Computed values

- Hf1 O4 V1 [Pc, monoclinic], ferromagnetic: RPBE average DOS within approximately ±0.4 eV of the Fermi level 0.320 states/eV per atom, spin polarisation near the Fermi level 99.49 %, largest single-site spin moment (m_max) 1.002 μB
- NaYF4 [R-3m]: PET-MAD-S 1.6 (machine-learned potential) elastic stiffness constant C44 30.80 GPa, Voigt-Reuss-Hill Poisson ratio ν_VRH 0.237, polycrystalline P-wave velocity 5.323 km s⁻¹, vt (polycrystal) 3.126 km s⁻¹, elastic-constant Debye temperature TD 430.2 K
- B3 Ga4 P7 [Cm, monoclinic], -1.5% uniaxial strain parallel to [001]: DFT-PBE maximum first-shell bond length around gallium 2.397 Å, average transverse strain 0.246 %
- In4 S3 Se1 [P3m1, trigonal]: HSE06@PBE calculated Eg^dir 1.355 eV
- In2Ga2SSe3, sheet, -0.75% biaxial strain in its plane: HSE06@PBE calculated band gap Eg 2.70 eV
- Hf1 Nb2 O8 Zr1 [P-4m2, tetragonal], (001) plane strained biaxially by +3%, remaining dimensions unchanged: DFT-PBE E_strain 33.83 meV per atom, average of the two in-plane principal stresses (tension taken as positive) 15.79 GPa
- Li1 O2 W1 [R-3m, rhombohedral]: DFT-PBEsol average volume per atom 8.9 Å3/atom
- Hf3ZrN4 [Pm-3m]: DFT-PBE lowest optical phonon frequency at Γ (imaginary shown as negative) 142.6 1/cm
- Pt1 Si2 Ti1 [Pmn2_1, orthorhombic]: AM05 average volume per atom 15.1 Å3/atom
- cubic potassium hexabromostannate [Fm-3m, cubic], under biaxial strain of +1.6% in the (001) plane: GLLB-SC (remark: doubtful) direction-averaged hole mass mh (harmonic mean) 1.263 m_0
- GaTe, sheet: DFT-r2SCAN electron affinity χ 3.41 eV
- In1 N4 Sc1 Y2 [C2/m, monoclinic]: DFT-HSE06 calculated Eg^dir 2.440 eV
- h-magnesium oxide [P6_3/mmc, hexagonal], (11-20) plane strained biaxially by -2.4%, remaining dimensions unchanged: rigid-ion Morse (force field) lowest optical phonon frequency at Γ (imaginary shown as negative) 257.8 1/cm
- cubic perovskite KMgF3 [Pm-3m], +3.6% biaxial strain in the (001) plane: PBE0@PBE calculated Eg^dir 9.890 eV
- Mo1 N4 Ti1 V2 [P-3m1, trigonal], 18% unlike-species pairs, P-3m1 ordering: GFN1-xTB (tight binding) total energy minus that of the P3m1 configuration in which 9% of pairs are unlike 75.52 meV per atom
- Cd3 Mg4 S4 Se3 [R3m, rhombohedral], under biaxial strain of +1.2% in the (11-20) plane: DFT-PBEsol calculated Eg^dir 1.090 eV
- Ge2 Hf1 O6 Zr1 [P4/mmm, tetragonal]: SevenNet-l3i5 (machine-learned potential) average volume per atom 14.0 Å3/atom
- MoN (molybdenum mononitride) [P6_3/mmc, hexagonal], under biaxial strain of +1.5% in the (0001) plane: DFT-PBE a-axis lattice constant 2.901 Å, lattice constant c 11.30 Å, mass per unit volume 8.870 g/cc, average nearest-neighbor distance 2.176 Å, shortest Mo–X distance (X in the first shell) 2.161 Å, maximum first-shell bond length around molybdenum 2.221 Å; vs measured: unstrained MoN (hexagonal): density = 9.18 g/cm³ (theoretical density)
- BaPbSn2O6 [P4/mmm], +0.8% uniaxial strain along [110]: r2SCAN+rVV10 average volume per atom 13.7 Å3/atom
- Al3 C5 Hf3 [P6_3/mmc, hexagonal]: DFT-PBEsol formation energy from the elements -0.62 eV atom⁻¹
- B5 Ga1 N3 P3 [P3m1, trigonal]: rev-vdW-DF2 formation energy from the elements 0.15 eV atom⁻¹
- cubic perovskite CaSnO3 [Pm-3m]: GW (G0W0 from LDA) calculated band gap Eg 3.60 eV; vs measured: CaSnO3 (orthorhombic perovskite, Pnma): band gap = 4.4 eV
- Rh3 Si2 [P-3m1, trigonal], under biaxial strain of +3% in the (10-10) plane: DFT-PBEsol average volume per atom 14.3 Å3/atom
- Ga1 N6 Y5 [P-6m2, hexagonal]: DFT-PBEsol effective mass of electrons 0.34 m_0
- Pb2TiSnO6 [I4mm], -0.8% biaxial strain in the (001) plane: DFT-PBEsol average volume per atom 12.8 Å3/atom
- InGa5N3Sb3 [Cm]: PET-OMat-S (machine-learned potential) (remark: without LO-TO splitting) maximum zone-center phonon frequency (no LO-TO splitting) 634 1/cm
- Al1 In4 P5 [R3m, rhombohedral]: GFN1-xTB (tight binding) average volume per atom 25.4 Å3/atom
- NiAs-type PtSb [P6_3/mmc, hexagonal]: DFT-PBEsol average volume per atom 20.6 Å3/atom; vs measured: volume = 20.10 Å³/atom (diffraction)
- S1 Se1 Zn2 [P3m1, trigonal]: DFT-PBEsol effective mass of electrons 0.13 m_0
- 2H-tin disulfide [P-3m1, trigonal], under biaxial strain of -0.8% in the (0001) plane: PBE+D3(BJ) εs 15.0; vs measured: unstrained SnS2 (P-3m1): static permittivity = 6.2 (along c)
- PtP2SnSe6 [C2]: GW (G0W0 from PBE) calculated Eg^dir 1.311 eV
- N3 Ta1 Ti1 W1 [Pm, monoclinic]: rev-vdW-DF2 average DOS within approximately ±0.4 eV of the Fermi level 0.202 states/eV per atom